tetragonal ZrSrO3 (space group I4/mcm) by DFT (r2SCAN) => density 5.396 g/cm^3, mean nearest-neighbour distance 2.198 Å, unit-cell parameter a 5.778 Å, lattice parameter c 8.365 Å, shortest Zr–X distance (X any atom) 2.091 Å; vs expt.: density = 5.3 g/cm³ (tetragonal perovskite, 1173 K, theoretical density), a = 5.85, c = 8.295 Å (tetragonal, high-temperature form, above 900 C)
SnS2 (space group Fd-3m) by DFT (r2SCAN) => VRH Poisson's ratio 0.255, longitudinal acoustic velocity (polycrystalline average) 4.344 km/s, isotropic aggregate VS 2.491 km/s, Debye temperature from elastic wave velocities 287.4 K
omega-Ti by PET-OMat-S (machine-learned potential) => elastic modulus C44 49.07 GPa, VRH Poisson's ratio 0.252, longitudinal acoustic velocity (polycrystalline average) 6.400 km/s, isotropic aggregate VS 3.685 km/s, Debye temperature from elastic wave velocities 472.4 K; vs expt.: C44 = 70.5 GPa (300 K, measured polycrystal stiffness); Ti (P63/mmc): longitudinal speed of sound = 6.33 km/s (polycrystal, 293 K), transverse speed of sound = 3182 m/s (293 K); Ti (hcp, P63/mmc): Poisson's ratio = 0.34; Ti (α, P63/mmc): Debye temperature = 420 K (calorimetric)
ZrBr (space group R-3m) by LDA (VWN) => mean Fermi velocity ⟨vF⟩ 1.976 10⁵ m/s
rock-salt PbTe (space group Fm-3m) by GW (G₀W₀@PBE) => computed lowest direct band-gap energy E_dir 1.138 eV; vs expt.: smallest direct gap = 0.32 eV (rocksalt, 300 K)
WTeO6 (space group P4mm) by revTPSS => effective mass of electrons 0.32 mₑ
Ga2AsSb (space group R3m), uniaxial ε_[0001] = +4.5%, ε⊥ = 0 by DFT (PBEsol) => mean density of states in a window of roughly ±0.2 eV centred on EF 0.054 states/eV per atom, E_strained − E_unstrained 18.10 meV atom⁻¹, uniaxial stress (+ tensile, − compressive) 4.791 GPa
TlAuTe2 (space group I-4m2) by DFT (PBEsol) => unit-cell parameter a 3.753 Å, lattice parameter c 16.23 Å, density 9.538 g/cm^3, mean nearest-neighbour distance 2.862 Å, shortest bond length from Au to its first coordination sphere 2.678 Å, maximum distance from Au to its first-shell neighbors 2.678 Å
AlAg6Sb (space group Pmm2), uniaxial ε_[010] = +2%, ε⊥ = 0 by DFT (PBE) => mean density of states in a window of roughly ±0.2 eV centred on EF 0.287 states/eV per atom, E_strained − E_unstrained 1.984 meV atom⁻¹, uniaxial stress (+ tensile, − compressive) 1.635 GPa
Mo5W3N8 (space group P-3m1), pressurized to 3 GPa by DFT (r2SCAN) => unit-cell parameter a 2.842 Å, lattice parameter c 22.91 Å, density 11.85 g/cm^3, mean nearest-neighbour distance 2.153 Å, shortest bond length from Mo to its first coordination sphere 2.141 Å, maximum distance from Mo to its first-shell neighbors 2.247 Å
CoFe3B2 (space group Fmm2) by DFT (r2SCAN) => net spin moment 1.4 Bohr magnetons per atom
spinel Ga2MgO4 (space group Fd-3m) by PBEsol+D3 => computed band gap Eg 3.0 eV